Calculated properties

DFT (r2SCAN) predicts that ZrTa2CoB6 (Amm2) has a maximum local magnetic moment of 1.30 μ_B, a magnetic polarization J of 0.00 T, a spin polarization ratio at the Fermi energy (absolute value) of 0.0 % and a ferromagnetic stabilization energy relative to the lowest competing magnetic order of -48 meV per magnetic atom.
r²SCAN+rVV10 predicts that Rb2CuBeBr6 (P21/m) has a maximum local magnetic moment of 0.49 μ_B, a magnetic polarization J of 0.00 T and a ferromagnetic stabilization energy relative to the lowest competing magnetic order of -22 meV per magnetic atom.
r²SCAN+rVV10 predicts that MnCrN2 (I-42d) has a maximum local magnetic moment of 3.26 μ_B, a magnetic polarization J of 0.00 T and a ferromagnetic stabilization energy relative to the lowest competing magnetic order of -129 meV per magnetic atom.
DFT (PBE) gives TiCl3 (C2/m) a maximum local magnetic moment of 0.77 μ_B, a magnetic polarization J of 0.11 T and a ferromagnetic stabilization energy relative to the lowest competing magnetic order of 0.0 meV per magnetic atom.
DFT (PBE) gives EuMgAu (Pnma) a maximum local magnetic moment of 6.78 μ_B, a magnetic polarization J of 0.00 T, a spin polarization ratio at the Fermi energy (absolute value) of 0.0 % and a ferromagnetic stabilization energy relative to the lowest competing magnetic order of -1 meV per magnetic atom.
DFT (PBE) predicts that Y3CrAl3Ge2 (P-62m) has a maximum local magnetic moment of 2.45 μ_B, a magnetic polarization J of 0.00 T, a spin polarization ratio at the Fermi energy (absolute value) of 0.0 % and a ferromagnetic stabilization energy relative to the lowest competing magnetic order of -2 meV per magnetic atom.
DFT (r2SCAN) predicts that Fe3NiSb4 (P63/mmc) has a maximum local magnetic moment of 2.48 μ_B, a magnetic polarization J of 0.16 T, a spin polarization ratio at the Fermi energy (absolute value) of 6 % and a ferromagnetic stabilization energy relative to the lowest competing magnetic order of -87 meV per magnetic atom.
r²SCAN+rVV10 gives CaMnNI (P-3m1) a maximum local magnetic moment of 3.50 μ_B, a magnetic polarization J of 0.00 T and a ferromagnetic stabilization energy relative to the lowest competing magnetic order of -538 meV per magnetic atom.
DFT (r2SCAN) predicts that ZrFe5Pt4 (P4/m) has a maximum local magnetic moment of 3.14 μ_B, a magnetic polarization J of 1.26 T, a spin polarization ratio at the Fermi energy (absolute value) of 69 % and a ferromagnetic stabilization energy relative to the lowest competing magnetic order of 72 meV per magnetic atom.
r²SCAN+rVV10 gives CuCl2 (P42/mnm) a maximum local magnetic moment of 0.57 μ_B, a magnetic polarization J of 0.00 T and a ferromagnetic stabilization energy relative to the lowest competing magnetic order of -1 meV per magnetic atom. In the lab, CuCl2 (monoclinic layered, C2/m) shows an ordered moment of 0.5 μB (for Cu, 2 K, neutron powder diffraction).
DFT (r2SCAN) gives SrCrSb (P4/nmm) a maximum local magnetic moment of 3.95 μ_B, a magnetic polarization J of 0.00 T and a ferromagnetic stabilization energy relative to the lowest competing magnetic order of -328 meV per magnetic atom.
DFT (r2SCAN) gives MnFeAs (Pnma) a maximum local magnetic moment of 3.79 μ_B, a magnetic polarization J of 0.00 T, a spin polarization ratio at the Fermi energy (absolute value) of 0.0 % and a ferromagnetic stabilization energy relative to the lowest competing magnetic order of -19 meV per magnetic atom. As measured, MnFeAs (P4/nmm) has an ordered moment of 3.6 μB (for Mn, neutron diffraction).
DFT (r2SCAN) predicts that PdTiF6 (P312) has a maximum local magnetic moment of 1.45 μ_B, a magnetic polarization J of 0.00 T and a ferromagnetic stabilization energy relative to the lowest competing magnetic order of -3.4 meV per magnetic atom.
DFT (r2SCAN) gives Cs2CoF5 (I4mm) a maximum local magnetic moment of 2.92 μ_B, a magnetic polarization J of 0.00 T and a ferromagnetic stabilization energy relative to the lowest competing magnetic order of -1 meV per magnetic atom.
DFT (r2SCAN) gives Ca7Fe2O10 (R-3m) a maximum local magnetic moment of 3.56 μ_B, a magnetic polarization J of 0.00 T and a ferromagnetic stabilization energy relative to the lowest competing magnetic order of -187 meV per magnetic atom.
r²SCAN+U predicts that Rb2CoBr4 (P21/m) has a maximum local magnetic moment of 2.59 μ_B, a magnetic polarization J of 0.00 T and a ferromagnetic stabilization energy relative to the lowest competing magnetic order of -1 meV per magnetic atom.